Calculations on Cu2BeO3 (space group I-4m2) with DFT-r2SCAN yield a V/N of 9.3 Å^3/atom.

Experiment gives TlCdCl3 (Pnma) a volume of 26.44 Å³/atom (diffraction). With r²SCANh, we obtain for TlCdCl₃ (space group Pnma) a V/N of 26.7 Å^3/atom.

With DFT-r2SCAN, we obtain for ScFe₄P₁₂ (space group Im-3) a V/N of 13.5 Å^3/atom.

Calculations on Li₂CuN (space group Pbcm) with DFT-HSE06 yield a V/N of 11.1 Å^3/atom.